## WC-type molybdenum monocarbide, -1% biaxial strain in the (0001) plane
HSE03 results
remark: without LO-TO splitting
highest Γ-point phonon frequency: 638 cm⁻¹

## InAl7As5P3 (R3m, no. 160)
r²SCAN results
remark: without LO-TO splitting
highest Γ-point phonon frequency: 457 cm⁻¹

## In4AlPSb4 (I-4m2, no. 119)
GGA-PBEsol results
remark: without LO-TO splitting
highest Γ-point phonon frequency: 312 cm⁻¹

## Y2Ir2In (Immm), +3% biaxial strain in the (100) plane
PET-OMAD-S (machine-learned potential) results
remark: without LO-TO splitting
highest Γ-point phonon frequency: 187 cm⁻¹

## Cd6Zn2Se5Te3 (P3m1, no. 156)
PET-OMat-S+D3(BJ) (machine-learned potential) results
remark: without LO-TO splitting
highest Γ-point phonon frequency: 219 cm⁻¹

## Na2HgSe2 (I4/mmm, no. 139), +1.6% biaxial strain in the (001) plane
GGA-PBEsol results
remark: without LO-TO splitting
highest Γ-point phonon frequency: 257 cm⁻¹

## orthorhombic iron disulfide, at 4 GPa
PET-OMAD-S (machine-learned potential) results
remark: without LO-TO splitting
highest Γ-point phonon frequency: 472 cm⁻¹
lab value: FeS2 (Pnnm) at ambient pressure: highest zone-centre phonon 455 cm⁻¹ (Raman scattering)

## bismuth oxyselenide (Bi2O2Se) (I4/mmm, no. 139), at 5 GPa
r²SCAN results
remark: without LO-TO splitting
highest Γ-point phonon frequency: 461 cm⁻¹

## CsMgSbBr6 (P312, no. 149), at 1.5 GPa
HSE results
remark: without LO-TO splitting
highest Γ-point phonon frequency: 258 cm⁻¹

## AuMgBi (P3m1, no. 156)
PET-OMat-S (machine-learned potential) results
remark: without LO-TO splitting
highest Γ-point phonon frequency: 216 cm⁻¹

## SrO3 (Aea2)
GGA-PBEsol results
remark: without LO-TO splitting
highest Γ-point phonon frequency: 916 cm⁻¹

## CaMg2P2O8 (P-3, no. 147)
GGA-PBEsol results
remark: without LO-TO splitting
highest Γ-point phonon frequency: 1173 cm⁻¹